{"formula": "BaSrCl4(101) surface", "sg": "P4/mmm", "case": "4.1 Å film", "xc": "DFT (r2SCAN)", "ionization potential [eV]": 7.33}
{"formula": "zinc-blende GaAs", "sg": "F-43m", "case": "(110) surface, 22.0 Å film", "experimental value": "bulk GaAs (sphalerite, F-43m): band gap = 1.42 eV (298 K)", "xc": "hybrid DFT (HSE06)", "computed band gap [eV]": 1.49}
{"formula": "beta-Sn(100) surface", "sg": "I41/amd", "case": "17.3 Å film", "xc": "r2SCAN+SOC", "density of states within about 0.2 eV of the Fermi level [states/eV per atom]": 0.437}
{"formula": "zincospiroffite (Zn2Te3O8)", "experimental value": "formation enthalpy = -1722 kJ/mol (powder, 298.15 K, acid-solution calorimetry in 5 N HCl)", "xc": "DFT-PBE", "remark": "doubtful: it includes the strain energy of another functional's geometry", "formation energy [eV/atom]": -1.00}
{"formula": "Cs2PtClF5", "sg": "I4mm", "xc": "PET-MAD-S 1.6 (machine-learned potential)", "remark": "doubtful: the cell and its end members may not have kept one structure", "energy of mixing from Cs2PtF6 and Cs2PtCl6 in the Fm-3m structure [meV/atom]": 22.11}
{"formula": "Janus PtSSe", "sg": "P3m1", "case": "isolated sheet, 3 layers", "xc": "DFT (LDA)", "remark": "doubtful", "work function [eV]": 5.80}
{"formula": "Sr4HfZrTi2O12", "sg": "I4/mmm", "xc": "MACE-MPA-0 (machine-learned potential)", "remark": "doubtful: the cell and its end members may not have kept one structure", "energy of mixing from Sr2HfTiO6 and Sr2ZrTiO6 in the P4/mmm structure [meV/atom]": 0.291}
{"formula": "wurtzite BP(10-10) surface", "case": "16.5 Å film", "xc": "hybrid DFT (HSE06)", "ionization potential [eV]": 5.35}
{"formula": "bcc Fe", "sg": "Im-3m", "case": "(111) surface, 7.4 Å film", "experimental value": "work function = 4.3 eV (single crystal, (111) face)", "xc": "DFT-PBEsol", "work function [eV]": 3.95}
{"formula": "Mo4Ag", "sg": "Fmmm", "xc": "DFT-PBE", "density of states within about 0.2 eV of the Fermi level [states/eV per atom]": 0.653}
{"formula": "Hf2SnPbSi4O16", "sg": "Imm2", "xc": "DFT-PBE", "hole mass (harmonic mean over directions) [m_e]": 1.903, "energy of mixing from HfSnSi2O8 and HfPbSi2O8 in the Cmm2 structure [meV/atom]": 1.938}
{"formula": "Ga4TeSe2S", "sg": "P2/m", "xc": "HSE06@PBE", "computed band gap [eV]": 1.43}